Computed values

Zn6CdSe7 [R3m, rhombohedral]; MACE-MPA-0 (machine-learned potential); minimum optical phonon frequency ω_min at the Γ point (imaginary modes negative): 24.33 cm⁻¹
Mg3HgSe4 [P-43m]; PBEsol (remark: without LO-TO splitting); ω_max(Γ): 294 cm⁻¹
Ta2V3W [R-3m]; HSE06; calculated bandgap: 0.0 eV
HfTl2Cl2Br4 [C2/m, monoclinic]; MVS; average electron effective mass: 1.44 mₑ
AlCuPtIr [F-43m, cubic]; MACE-MPA-0 (machine-learned potential); Voigt–Reuss–Hill shear modulus: 56.61 GPa; isotropic Young's modulus in the Voigt–Reuss–Hill (VRH) scheme: 156.6 GPa; elastic stiffness coefficient c11: 250.2 GPa; elastic stiffness coefficient c12: 209.6 GPa; elastic stiffness coefficient c44: 109.0 GPa; VRH Poisson's ratio: 0.383
CGe2Si5 [P3m1, trigonal]; PBEsol; minimum optical phonon frequency ω_min at the Γ point (imaginary modes negative): 69.19 cm⁻¹
ordered In0.5GaAl0.5O3 [R-3, rhombohedral]; r2SCAN (remark: doubtful); c-axis phonon thermal conductivity κph at T = 300 K: 6.906 W/mK
Ti3ZrHf2N6 [C2/m, monoclinic], P = 12 GPa; PET-OMat-S (machine-learned potential); minimum optical phonon frequency ω_min at the Γ point (imaginary modes negative): 102.8 cm⁻¹
Ti5HfSb2 [P-4m2]; PET-OMat-S (machine-learned potential); formation enthalpy: -0.3 eV per atom
ordered Zr0.5Ti0.5Se1.5S1.5 [Pm, monoclinic]; r2SCAN+D3(BJ)-ATM (remark: doubtful); hole conductivity effective mass (directional harmonic mean): 0.524 mₑ
AlPt2Ge [Pmc21, orthorhombic]; r2SCAN; volume: 16 Å^3/atom
Ga3P2Sb [I-4m2, tetragonal], +2.4% biaxial (001) strain at constant perpendicular cell length; HSE03; calculated bandgap: 0.9 eV; vs experiment: Ga3P2Sb (alloy, F-43m): band gap 1.7 eV (film, spectroscopic ellipsometry)
KMg4SbBi2 [P4/mmm], +1.6% uniaxial strain along [001]; LAK; energy difference ΔE with respect to the unstrained lattice: 0.824 meV atom⁻¹; uniaxial tensile stress (negative in compression): 0.536 GPa
ordered W0.5Mo0.5Ge0.5Si1.5 [Amm2, orthorhombic]; HSE06; formation enthalpy: -0.3 eV per atom
PNO2F6 [C2/m]; HSE06+D3; b lattice parameter: 5.676 Å; lattice parameter c: 4.906 Å; volumetric mass density: 2.608 g/cm^3; ⟨dNN⟩: 1.465 Å; interaxial angle β in the conventional cell: 91.14 degrees
ZnAgCuPt [P4mm, tetragonal]; r2SCAN; DOS within ~0.2 eV of EF: 0.263 states/eV per atom; ⟨vF⟩: 9.577 10⁵ m/s; Drude ħω_p (rms average over x, y and z): 7.072 eV; basal-plane Drude plasma energy ħω_p: 6.901 eV; Drude ħω_p (c-axis component): 7.402 eV; direction-averaged ρλ: 10.39 10⁻¹⁶ Ω m²
InTiZnGa [Pmmm]; HSEsol; volume: 16 Å^3/atom
VGaO4 [I-4, tetragonal]; PBEsol; Voigt–Reuss–Hill shear modulus: 8.00 GPa; isotropic Young's modulus in the Voigt–Reuss–Hill (VRH) scheme: 18.44 GPa; elastic stiffness coefficient c11: 31.29 GPa; elastic stiffness coefficient c12: -15.94 GPa; elastic stiffness coefficient c13: 5.89 GPa
MgIn2Se4 [P-42m]; PBEsol; formation enthalpy: -0.7 eV per atom
Y2PdGa [Amm2]; HSE06 (remark: without LO-TO splitting); ω_max(Γ): 189 cm⁻¹
TiHf2S6 [P-3m1, trigonal], (0001) in-plane biaxial strain of -1%; HSE06+D3; out-of-plane strain ε⊥ for the (0001) orientation: 0.297 %
ZrWO4 [Imm2, orthorhombic], fixed WMoO4 cell; PBEsol; DOS within ~0.2 eV of EF: 0.267 states/eV per atom
ordered MoGe0.5Si1.5 [P4/mmm, tetragonal]; optB88-vdW (remark: doubtful: it includes the strain energy of another functional's geometry); formation enthalpy: -0.2 eV per atom
MoAs2 [P63/mmc, hexagonal]; r2SCAN-L; volume: 19 Å^3/atom; vs experiment: MoAs2 (C2): volume 16.77 Å³/atom (diffraction)